* In-Ir-Ag compound In3Ir2Ag in P4/mmm: PBEsol+SOC (remark: doubtful: it includes the strain energy of another functional's geometry) ΔEf 0.0 eV atom⁻¹
* Ir-Ni compound Ir5Ni in P4/mmm, (110) in-plane biaxial strain of -1%: SevenNet-0 (machine-learned potential) (remark: without LO-TO splitting) highest optical phonon frequency at Γ 166 1/cm
* calcium copper phosphide (CaCu2P2) in P-3m1: DFT-PBEsol density of states within about 0.2 eV of the Fermi energy 0.690 states/eV per atom
* scandium indium gallium nitride (ScInGaN3) in P3m1, -0.75% uniaxial strain parallel to [0001]: DFT-PBEsol calculated minimum direct band gap 1.835 eV
* HfS3 in P21/m, +1.5% uniaxial strain along [010]: LDA (VWN) calculated minimum direct band gap 1.039 eV; vs experiment: HfS3 (monoclinic ZrSe3-type, P21/m): smallest direct gap = 2.3 eV (nanostructure, UV-vis-NIR absorption)
* ordered Cd0.8Mg0.2S0.8Se0.2 in R3m, +2.4% biaxial strain in (11-20), no Poisson relaxation: DFT-r2SCAN (remark: doubtful) orientationally averaged electronic relative permittivity εr,∞ 5.330, directionally averaged long-wavelength refractive index 2.309
* Ti3MoIn2 in P4/mmm: r²SCAN-L density of states within about 0.2 eV of the Fermi energy 0.623 states/eV per atom
* TiWRuAl3 in Amm2: DFT-PBEsol (remark: without LO-TO splitting) highest optical phonon frequency at Γ 392 1/cm
* ordered AlSe0.5S0.5 in P2/m: DFT (LDA) electron effective mass 0.88 m_e
* Fe3GaN in Pm-3m: DFT (LDA) density of states within about 0.2 eV of the Fermi energy 1.169 states/eV per atom
* Ni-Nb-Al compound NiNbAl2 in P4/mmm: DFT-r2SCAN stiffness matrix element C13 115.8 GPa, stiffness matrix element C33 241.6 GPa, stiffness matrix element C44 118.3 GPa, isotropic Poisson ratio (VRH) 0.263, vL (polycrystal) 6.866 km s⁻¹, polycrystalline shear wave velocity 3.894 km s⁻¹
* Mg-Au-In compound MgAuIn in F-43m: DFT (LDA) lowest zone-center optical phonon frequency (negative if imaginary) 134.3 1/cm